MnP-type WP (Pnma) by hybrid DFT (HSE06) -> cell volume per atom 14.3 Å³ per atom; vs lab value: volume = 14.39 Å³/atom (diffraction)
Co8Fe (I4/mmm), [110] axis strained uniaxially by +1% by DFT (PBEsol) -> a-axis length 7.407 Å, length of lattice vector c 3.460 Å, ρ 9.227 g/cm3, average distance from each atom to its closest neighbor 2.431 Å, minimum first-shell distance around Co 2.416 Å, maximum distance from Co to its first-shell neighbors 2.503 Å
B4MoTi3 (R-3m) by PET-OMat-S (machine-learned potential) -> incompressibility 191 GPa
Ga3InS4 (R3m), under an applied pressure of 4 GPa by r2SCAN+D3(BJ) -> cell volume per atom 20.8 Å³ per atom
TaV3Ir2Co4 (Cmmm) by DFT (PBEsol) -> N(E) within ~0.4 eV of EF 0.967 states/eV per atom
Nb3Sb (Pm-3n), [001] axis strained uniaxially by -2% by DFT (PBEsol) -> N(E) within ~0.2 eV of EF 0.572 states/eV per atom, energy difference ΔE with respect to the unstrained lattice 7.382 meV/atom, uniaxial stress (tension positive) -6.355 GPa
Mg5PdIn2 (I4/mmm), +1% biaxial strain in the (001) plane by DFT (r2SCAN) -> calculated electronic band gap 0.00 eV
sodium perrhenate (NaReO4) (I41/amd) by MACE-MPA-0 (machine-learned potential) -> elastic constant C11 38.64 GPa, elastic constant C12 8.52 GPa, elastic constant C13 28.91 GPa, elastic constant C33 44.60 GPa, elastic constant C44 -22.66 GPa
Mg5SSeTe3 (R3m), +1.2% uniaxial strain along [1-100] by MACE-MPA-0+D3(BJ) (machine-learned potential) -> cell volume per atom 29.5 Å³ per atom
Na2IrF6 (P-31m), at 15 GPa by DFT (PBEsol) -> N(E) within ~0.2 eV of EF 0.745 states/eV per atom, spin polarisation of the electronic states near the Fermi level -98.77 %, maximum local spin moment 0.474 μ_B
Al2Ca (R-3m) by MACE-MPA-0 (machine-learned potential) (remark: doubtful: it relaxed to a cell whose proportions differ from the given one's by over 8%) -> cell volume per atom 23.4 Å³ per atom; vs lab value: Al2Ca (Fd-3m): volume = 21.49 Å³/atom (diffraction)
CeCs2I6 (Fm-3m) by DFT (r2SCAN) -> incompressibility 9 GPa